cubic Tl2GeF6 (space group Fm-3m) was studied in r²SCAN, where its formation energy per atom equals -2.46 eV per atom.
The (001) surface of monoclinic Sn3InAg (space group C2/m) (11.6 Å thick film) was studied in LDA, where its DOS within ~0.2 eV of E_F equals 0.399 states/eV per atom.
monoclinic Mo3WS2Te6 (space group Pm) was studied in r2SCAN+D3(BJ), where its DOS within ~0.4 eV of E_F equals 0.301 states/eV per atom.
trigonal Al3InP2Sb2 (space group P3m1) was studied in SevenNet-l3i5 (machine-learned potential), where its B_0 equals 58 GPa.
Within MS1, trigonal TiZr2HfN4 (space group P3m1) is found to have a calculated band-gap energy of 0.00 eV.
Within r²SCAN, the (100) surface of PdAgF4 (space group C2/m) (3.6 Å film) is found to have a DOS within ~0.2 eV of E_F of 0.246 states/eV per atom.
Within HSE06, neutral V_{N} (next to 1 Nb and 5 Ti) in monoclinic NbTi4HfN6 (space group Pm) (supercell size: 24 atoms) is found to have a DOS within ~0.4 eV of E_F of 0.329 states/eV per atom.
Cd_{Mg} in rhombohedral ordered BaMg1.5Zn0.5 (space group R-3m) (sublattice concentration 1/12) was studied in r²SCAN, where its DOS within ~0.4 eV of E_F equals 0.875 states/eV per atom.
P_{C} in hexagonal PbHf2C (space group P6_3/mmc) (sublattice concentration 1/8) was studied in r2SCAN+SOC (remark: doubtful: it includes the strain energy of another functional's geometry), where its substitution energy equals 0.51 eV.
Within r²SCAN, the (001) surface of orthorhombic Bi2SSe2 (space group Pnma) (11.5 Å thick film) is found to have a surface energy per unit area of 0.24 J m⁻².
The (10-10) surface of trigonal AlAuNiHf (space group P-3m1) (7.3 Å thick film) was studied in HSE06, where its DOS within ~0.2 eV of E_F equals 0.503 states/eV per atom.
Neutral La_{Hf} in tetragonal Rh2HfLa (space group P4/mmm) (vs. pure elements, 32 atoms/cell) was studied in PET-OMat-S (machine-learned potential), where its E_f equals 1.26 eV.
The (100) surface of tetragonal AlScGe (space group P4/nmm) (7.7 Å thick film) was studied in HISS, where its calculated band-gap energy equals 0.00 eV.
Within LDA, Mo substituting for Ge (6-fold site) in Ge3N4 (space group I41/amd) (1 in 12) (remark: doubtful: it includes the strain energy of another functional's geometry) is found to have a substitution energy of 1.25 eV.
Within r²SCAN, ZrNb3C3 (space group R3m) is found to have a formation energy per atom of -0.66 eV per atom.
A neutral W vacancy (next to 3 Mo and 5 W) in TaW4Mo (space group P21/m) (24-atom cell) was studied in HSE06, where its DOS within ~0.4 eV of E_F equals 0.470 states/eV per atom.
orthorhombic AuCuRb2I4Br2 (space group Fmmm) was studied in PET-OMat-S (machine-learned potential), where its cell volume per atom equals 39.3 Å3/atom.
Within HSE06, tetragonal Al2CuNiIr2Zr2 (space group P-4m2) is found to have a DOS within ~0.4 eV of E_F of 0.502 states/eV per atom.
Within PBEsol, Na_{Hf} in cubic ordered Hf0.5Zr0.5V2 (space group F-43m) (sublattice concentration 1/4) is found to have a substitution energy of 2.69 eV.
Within MACE-MPA-0 (machine-learned potential), monoclinic CoFe5MnGe (space group Pm) is found to have a formation energy per atom of -0.02 eV per atom.
3R-InAgO2 was studied in DD-PBE0, where its calculated maximum bandgap in the neighbourhood of the Fermi energy equals 1.877 eV and its calculated energy gap between occupied and unoccupied states equals 1.877 eV. In experiments on it, the band gap is 2.05 eV (3-layer polytype, powder, diffuse reflectance).
A neutral Pd vacancy in La5Pd2Au (space group I4/mcm) (32-atom cell) was studied in MS-B86bl, where its DOS within ~0.4 eV of E_F equals 1.132 states/eV per atom.
Si substituting for Ga (site 5 of 5) in InGa5As4Sb2 (space group P3m1) (1 in 15) was studied in HSE06, where its calculated energy gap between occupied and unoccupied states equals 0.000 eV.
Neutral V_{Ca} in tetragonal Pt2YCa (space group P4/mmm) (vs. pure elements, 32 atoms/cell) was studied in r²SCAN, where its E_f equals 2.67 eV.